magnesium cadmium mercury sulfide (Mg3CdHg2S6) [C2/m, #12]
functional: AM05
volume: 24.3 Å³/atom

ZrP2O6F2 [P-3m1, #164], +2% biaxial strain in the (0001) plane
functional: r2SCAN+D3(BJ)
remark: doubtful
volume: 13.6 Å³/atom

WC-type zirconium monotelluride
functional: GAM
volume: 23.8 Å³/atom
experiment: volume = 23.68 Å³/atom (diffraction)

Ti3Pd2Zn intermetallic [P4mm, #99]
functional: PBEsol
volume: 15.1 Å³/atom

Zr2Mo3Ir intermetallic [R-3m, #166]
functional: SevenNet-l3i5 (machine-learned potential)
volume: 18.0 Å³/atom

SnPb intermetallic [P4/mmm, #123]
functional: LAK
volume: 32.6 Å³/atom

La2Pd2SiAs [P-6m2]
functional: PBEsol
volume: 21.8 Å³/atom

germanium ditelluride [P-3m1, #164]
functional: SCAN+rVV10
volume: 26.7 Å³/atom

lithium tetraiodoaluminate [I-4, #82]
functional: HSE06
volume: 43.5 Å³/atom

B2Al4AsSb5 [P3m1]
functional: r2SCAN
volume: 24.6 Å³/atom

ordered Ba0.5Ca0.5As [P-6m2, #187], +2% uniaxial strain along [1-100]
functional: PBEsol
volume: 30.7 Å³/atom

MgZr3 intermetallic [P6_3/mmc, #194]
functional: HSE06
volume: 22.5 Å³/atom

ordered Sc0.5Al0.5N [R3m, #160], at 12 GPa
functional: r2SCAN
volume: 11.7 Å³/atom

Al4PAs2Sb [I-4]
functional: r2SCAN
volume: 23.7 Å³/atom

Ta4Pd5Au intermetallic [Cmmm, #65]
functional: HSE06
volume: 16.1 Å³/atom

Zn3HgSe4 [Cm]
functional: r2SCAN
volume: 24.3 Å³/atom